Computed values

r2SCAN+rVV10 run on ZrMoS4 (space group P-6m2) finished: elastic stiffness constant C44 = 8.16 GPa, Hill-averaged Poisson ratio = 0.287
rev-vdW-DF2 run on NbMo3Te8 (space group P-6m2) finished: calculated density = 7.564 g/cc, mean nearest-neighbour (NN) spacing = 2.750 Å, a = 3.567 Å, average distance from the Nb site to its 6 nearest neighbors = 2.789 Å
GGA-PBE run on Li2InN (space group Cmcm) finished: calculated bandgap = 0.00 eV
LDA run on ScGe2SbSe5 (space group P3m1) finished: direction-averaged hole mass mh (harmonic mean) = 0.722 m_0
r2SCAN+D4 run on ordered RbBr0.75Cl0.25 (space group Im-3m), in the unit cell of Cs4Br3Cl finished: relative permittivity εr (electronic contribution, averaged over directions) = 2.517, n∞ (orientational average) = 1.586, extraordinary minus ordinary refractive index = 0.000
GGA-PBEsol run on hexagonal Ti3Sn finished: density of states within about 0.2 eV of the Fermi energy = 1.075 states/eV per atom
GGA-PBEsol run on ordered InTe0.5Se0.375S0.125, nanosheet, biaxial strain ε∥ = +3% finished: electron effective mass m* = 0.18 m_0
LDA run on BSb, sheet, -1% biaxial strain in its plane finished: lowest zone-center optical phonon frequency (negative if imaginary) = 114.2 1/cm
vdW-DF2 run on L11 NiCu (space group R-3m) finished: average volume per atom = 12.3 Å3/atom
AM05 run on InAuO (space group P4/mmm) finished: density of states within about 0.2 eV of the Fermi energy = 0.319 states/eV per atom, mean carrier speed at the Fermi energy = 5.657 10⁵ m/s
GGA-PBE run on Fe3Nb3Si5Ge (space group Immm) finished: magnetization M = 0.00 Bohr magnetons per atom
PW91 run on Ga3AlIn2N6 (space group P31m), uniaxial [1-100] strain of -3% finished: direction-averaged hole mass mh (harmonic mean) = 0.383 m_0
RPBE run on Mg7V (space group Fm-3m) (remark: not the ground state) finished: magnetization M = 0.35 Bohr magnetons per atom
PET-OMAD-S (machine-learned potential) run on GaSb (space group R-3m), 2 GPa finished: average volume per atom = 22.2 Å3/atom
GGA-PBE run on YInN2 (space group P4/nmm), in the unit cell of ScInN2 finished: elastic stiffness constant C33 = 437.2 GPa, elastic stiffness constant C44 = 122.7 GPa, Hill-averaged Poisson ratio = 0.274, longitudinal sound velocity vl (polycrystalline) = 7.541 km s⁻¹, aggregate shear-wave velocity VS = 4.211 km s⁻¹, θD from elastic constants = 604.5 K
GGA-PBEsol run on Al2ZnSnO6 (space group P-6m2) finished: formation energy per atom = -1.88 eV/atom
GGA-PBE run on MgCdZn2Te4 (space group P3m1) finished: electron effective mass m* = 0.09 m_0
PET-OMAD-S (machine-learned potential) run on AlGa3N4 (space group P3m1), -0.75% uniaxial strain along [11-20] finished: strain-induced change in total energy = 0.561 meV/atom, σ_uniaxial (tensile > 0) = -2.132 GPa
r²SCAN run on Au2PdInSn4 (space group P2/m) finished: minimum distance from Pd to its nearest neighbors = 2.713 Å, maximum first-shell Pd–neighbour separation r_max = 2.795 Å
PBE+D3 run on ordered Sb0.5P1.5Ga0.75Al0.25 (space group P1) (remark: doubtful: it includes the strain energy of another functional's geometry) finished: formation energy per atom = -0.19 eV/atom
HSE06@PBE run on KInSe2 (space group I-42d) finished: calculated lowest direct band-gap energy E_dir = 2.119 eV [experiment: KInSe2 (C2/c): band gap = 2.71 eV (film, UV/visible spectroscopy)]
MACE-MPA-0 (machine-learned potential) run on Ba2ScTaO6 (space group Amm2) finished: polycrystalline shear modulus in the Voigt-Reuss-Hill approximation = 77.46 GPa, aggregate Young's modulus Y (VRH) = 192.5 GPa, Hill-averaged Poisson ratio = 0.243, longitudinal sound velocity vl (polycrystalline) = 5.791 km s⁻¹, aggregate shear-wave velocity VS = 3.375 km s⁻¹, θD from elastic constants = 456.4 K
PW91 run on fcc Co, (001)-plane biaxial strain: +1.2% finished: magnetization M = 1.67 Bohr magnetons per atom [experiment: unstrained Co (fcc, Fm-3m): saturation moment per atom = 1.739 μB]
PET-OMat-S+D3(BJ) (machine-learned potential) run on ordered W0.5Mo0.5Te2 (space group P-6m2) finished: lowest zone-center optical phonon frequency (negative if imaginary) = 27.28 1/cm